First-principles data

formula; symmetry; system; experiment; method; remark; result
TiNi2Zn; Pmmm; -; -; GGA-PBE; -; "mean density of states in a window of roughly ±0.2 eV centred on EF 0.853 states/eV per atom; average electron speed at the Fermi level 3.013 10⁵ m/s; G_VRH 47.44 GPa; E_Hill 128.4 GPa; νH 0.354; longitudinal sound speed in the polycrystalline material 5.322 km s⁻¹"
TiSnS2Se2; -; freestanding sheet, on the lattice of HfSnS2Se2; -; BLYP; -; work function 5.9 eV
ZrN; P63/mmc; started as P63/mmc; ZrN (Fm-3m): formation enthalpy -1.891 eV/atom (298 K); SCAN; doubtful: it includes the strain energy of another functional's geometry; formation energy -2.0 eV/atom
AuIn5S8; F-43m; -; -; PET-MAD-S 1.6 (machine-learned potential); -; formation energy -0.7 eV/atom
As2O3; Pccn; -; As2O3 (monoclinic, P21/c): band gap 4.0 eV; B3LYP; -; theoretical Eg^dir 4.493 eV
InSb; P63/mmc; -; -; r²SCAN; -; "mean density of states in a window of roughly ±0.4 eV centred on EF 0.519 states/eV per atom; energy relative to wurtzite 218.1 meV per atom"
Bi2FeAlO6; R-3; +2% biaxial strain in the (0001) plane; -; GGA-PBEsol; -; theoretical Eg 0.7 eV
Pb2FeTaO6; P4/mmm; +5.4% shear strain between [110] and [001]; unstrained Pb2FeTaO6 (alloy, R3m): ordered moment 3.08 μB (for Fe, 10 K, neutron powder diffraction); r²SCAN; not the ground state; "mean density of states in a window of roughly ±0.2 eV centred on EF 0.101 states/eV per atom; spin polarisation near the Fermi level -56.50 %; max. atomic spin moment ms 4.025 μ_B"
1T-NbSe2; P-3m1; -; -; PBE+D3(BJ); -; "mean density of states in a window of roughly ±0.2 eV centred on EF 0.551 states/eV per atom; average electron speed at the Fermi level 5.092 10⁵ m/s; G_VRH 37.48 GPa; E_Hill 90.30 GPa; elastic modulus C11 149.9 GPa; elastic modulus C12 29.58 GPa"
Mn2Pt3Si2; Pbam; -; -; GGA-PBE; -; total magnetic moment per atom 1.1 Bohr magnetons per atom
Hf2Ti3SiCN3; Imm2; at 1.5 GPa; -; GGA-PBEsol; -; "longest C–neighbour distance in the first coordination sphere 2.256 Å; relative volume change -1.005 %"
CdHgS2; Pmn21; -; -; HSE; -; theoretical Eg^dir 1.179 eV